First-principles data

PBEsol predicts that LiSbTe2 [P-3m1] (uniaxially strained by -3% along [0001]) has a computed lowest direct band-gap energy E_dir of 0.595 eV.

PBE0 gives Rb2CsScF6 [I4/m] a computed lowest direct band-gap energy E_dir of 9.052 eV.

PBE gives Na3HF2 [C2/m] (uniaxially strained by -1.6% along [100]) a computed lowest direct band-gap energy E_dir of 4.300 eV.

PBE gives ordered W0.75Mo0.25Se1.5Te0.5 [Pmm2] a computed lowest direct band-gap energy E_dir of 0.929 eV.

HSEsol predicts that ordered SrZr0.5Ti0.5O3 [P4mm] has a computed lowest direct band-gap energy E_dir of 3.829 eV.

PBE predicts that BeSc2P2S [P-6m2] (at 3 GPa) has a computed lowest direct band-gap energy E_dir of 0.992 eV.

HSE06 gives MgSnGe2O4 [I4mm] a computed lowest direct band-gap energy E_dir of 2.155 eV.

rev-vdW-DF2 predicts that Sn3ZnO4 [Cm] has a computed lowest direct band-gap energy E_dir of 1.266 eV.

GW (G₀W₀@PBE) gives NaBiS2 (sodium bismuth sulfide) [R-3m] (1.5 GPa) a computed lowest direct band-gap energy E_dir of 2.248 eV. When NaBiS2 (alloy, Fm-3m) is measured, the band gap is 1.4 eV (nanostructure, optical absorption).

PBEsol predicts that BaS2 (barium disulfide) [I4/mmm] has a computed lowest direct band-gap energy E_dir of 1.126 eV.

B3PW91 predicts that 2H-tungsten diselenide [P63/mmc] has a computed lowest direct band-gap energy E_dir of 2.609 eV. In experiments on it, the smallest direct gap is 1.69 eV (0 K, reflectance of the A exciton).

GW (G₀W₀@LDA) predicts that TiO2 [P42/nmc] (on the lattice of ZrO2) has a computed lowest direct band-gap energy E_dir of 3.102 eV. Measurements on unstrained TiO2 (anatase, I41/amd) find a smallest direct gap of 3.98 eV (experiment quoted from earlier work).

PBE gives Ba2InTaO6 [P4/mmm] a computed lowest direct band-gap energy E_dir of 1.973 eV.

PBEsol predicts that ordered In0.25Al0.75Sb [Amm2] (uniaxially strained by -1% along [001]) has a computed lowest direct band-gap energy E_dir of 0.654 eV.

HSE06@PBE gives zinc-blende AlP [F-43m] (+2% biaxial strain in the (111) plane) a computed lowest direct band-gap energy E_dir of 3.664 eV. In the lab, unstrained AlP (zincblende, F-43m) shows a smallest direct gap of 3.62 eV (298 K).

HSE06@PBE gives YAlO3 (yttrium orthoaluminate) [Imma] ((001)-plane biaxial strain: +2%, cell clamped out of plane) a computed lowest direct band-gap energy E_dir of 6.313 eV.